Calculated properties

PBEsol run on CdAl [Fd-3m] finished: lowest optical phonon at the zone centre (negative if imaginary) = 96.48 cm⁻¹
PBE+U run on Li3Fe3MnO8 [R-3m] finished: largest spin moment on one atom = 4.280 μB
PBE run on NbSi4C3Ge2 [P3m1] finished: density of states within about 0.2 eV of the Fermi level = 0.317 states/eV per atom
vdW-DF-C09 run on Pb2MgSe2Te [P-3m1], +2.4% uniaxial strain along [0001] finished: electron effective mass = 0.22 electron masses
PBE run on InAl2GaPAs3 [Pm], +1% biaxial strain in the (001) plane finished: electron effective mass = 0.06 electron masses
LDA run on GaAl2B3P6 [P3m1] finished: formation energy = -0.2 eV per atom
PET-MAD-S 1.6 (machine-learned potential) run on SnGe3 [R3m], -1% uniaxial strain along [0001] finished: volume = 26 Å³ per atom
r²SCAN run on Ba3MnTa2O9 [P-3m1] finished: magnetic moment = 0.3 μB per atom
PET-OMat-S (machine-learned potential) run on NbPO5 [P4/nmm], -2% biaxial strain in the (001) plane (remark: without LO-TO splitting) finished: highest zone-center phonon = 1173 cm⁻¹
PET-OMAD-S (machine-learned potential) run on TaNb3N4 [P-6m2] finished: bulk modulus = 301 GPa
r²SCAN run on Au4In7Sb [Amm2], +3% uniaxial strain along [010] finished: volume = 24 Å³ per atom
PBEsol run on AlSb [Cm], started as Cm finished: volume = 23 Å³ per atom; vs lab value: AlSb (F-43m): volume = 28.86 Å³/atom (diffraction)
PBEsol0 run on TiGeO4 [Cmmm] finished: calculated band gap = 3.5 eV
revPBE run on RuCoNi2Si8 [P2/m], at 7.5 GPa finished: calculated band gap = 0.0 eV
r²SCAN run on WMoN2 [Cc], -2% biaxial strain in the (001) plane finished: calculated band gap = 0.0 eV
PBE run on Ti2VWSi8 [C222] finished: calculated band gap = 0.0 eV
SevenNet-0 (machine-learned potential) run on BaCaBi [I4/mmm] finished: elastic constant C44 = 6.42 GPa, Poisson's ratio (Hill average) = 0.306, longitudinal speed of sound in a polycrystal = 2.292 km/s, transverse speed of sound in a polycrystal = 1.211 km/s, elastic Debye temperature = 118.5 K
PBE+U run on GdNi5Ge [P63/mmc] finished: magnetic moment = 1.0 μB per atom
mBJ run on wurtzite AlN finished: hole mass (harmonic mean over directions) = 0.768 m_e
PBE run on anatase TiO2 [I41/amd], -1.5% uniaxial strain along [001] finished: static dielectric constant = 65; vs lab value: unstrained TiO2 (anatase, I41/amd): static permittivity = 30
PET-MAD-S 1.6 (machine-learned potential) run on RbPbInP2 [P-4m2] finished: volume = 37 Å³ per atom
GW (G0W0 from PBEsol) run on HfOS [P-4m2] finished: calculated smallest direct gap = 2.880 eV
LAK run on BaSrHfSnO6 [P4_2/m] (remark: doubtful: it includes the strain energy of another functional's geometry) finished: formation energy = -3.2 eV per atom
HSE06+D3(BJ) run on zinc-blende GaAs finished: calculated smallest direct gap = 1.056 eV; vs lab value: band gap = 1.43 eV (bulk)
SevenNet-l3i5+D3(BJ) (machine-learned potential) run on Sr2HfTiO6 [I4/m], -1% biaxial strain in the (001) plane finished: volume = 13 Å³ per atom
PBE run on Li2IrOsO6 [R-3], -3% biaxial strain in the (0001) plane finished: volume = 10 Å³ per atom
PBEsol run on Nb2ZrMoO8 [Pmm2] finished: density = 6.763 g/cm³, mean distance to the nearest neighbour = 2.088 Å, lattice constant a = 3.510 Å, lattice constant b = 3.529 Å, lattice constant c = 9.932 Å, mean distance from the Mo site to its 4 nearest neighbours = 2.092 Å
PET-OMat-S (machine-learned potential) run on Ga4Al2P3As3 [Cm] finished: shear modulus (Hill average) = 43.04 GPa, Young's modulus (Hill average) = 107.0 GPa, Poisson's ratio (Hill average) = 0.242, Vickers hardness (empirical estimate) = 6.499 GPa, longitudinal speed of sound in a polycrystal = 5.594 km/s, transverse speed of sound in a polycrystal = 3.261 km/s
r²SCAN run on In3Al2N5 [Imm2] finished: formation energy = -0.7 eV per atom
PBE run on FeBN2 [P-6m2] (remark: doubtful: it includes the strain energy of another functional's geometry) finished: formation energy = 0.2 eV per atom
PBEsol run on CdZn2P2 [P-42m], at 15 GPa finished: change in volume = -13.37 %
PW91 run on CePd2Si2 [I4/mmm], -1.6% biaxial strain in the (001) plane finished: density of states at the Fermi level = 1.216 states/eV per atom